Computed values

Calculations on cubic AlRuSc₂ (#225) with r2SCAN+rVV10 yield a theoretical band gap of 0.0 eV.
With DFT-r2SCAN, we obtain for tetragonal IrRhYSi₂ (#129) a theoretical band gap of 0.0 eV.
With DFT-HSE06, we obtain for Sc2CCl2 (R3m) a theoretical band gap of 1.6 eV.
With DFT-HSE06, we obtain for orthorhombic TiP₂S₆ (#43) a theoretical band gap of 2.3 eV.
Calculations on rhombohedral Ge₄TeS₃ (#146) with DFT-HSE06 yield a theoretical band gap of 1.1 eV.
Calculations on hexagonal Ca₄BaTe₅ (#194) with DFT-HSE06 yield a theoretical band gap of 2.1 eV.
Calculations on rhombohedral NiCoSc (#160) with DFT-r2SCAN yield a theoretical band gap of 0.0 eV.
With DFT-PBEsol, we obtain for LaOs2B2 (Fddd) a theoretical band gap of 0.0 eV.
With DFT-HSE06, we obtain for tetragonal TlRbF₂ (#129) a theoretical band gap of 4.6 eV.
Calculations on tetragonal thallium gallium diselenide (#119) with HSE06+D3 yield a theoretical band gap of 1.2 eV. When TlGaSe2 (C2/c) is measured, the band gap is 1.93 eV (indirect).
Calculations on tetragonal Cu₅ZrSb (#129) with DFT-r2SCAN yield a theoretical band gap of 0.0 eV.
Calculations on cubic OsPa (#221) with DFT-PBE yield a theoretical band gap of 0.0 eV.
With DFT-r2SCAN, we obtain for monoclinic Cu₈Rb₃S₆ (#12) a theoretical band gap of 0.0 eV. In experiments on Cu8Rb3S6 (C2/m), the band gap is 0 eV (metallic, no gap).
Calculations on Pb2PdCl6 (C2/m) with DFT-HSE06 yield a theoretical band gap of 2.9 eV.
Calculations on rhombohedral NbTa₄C₅ (#166) with DFT-r2SCAN yield a theoretical band gap of 0.0 eV.
Calculations on orthorhombic In₂La (#74) with DFT-r2SCAN yield a theoretical band gap of 0.0 eV.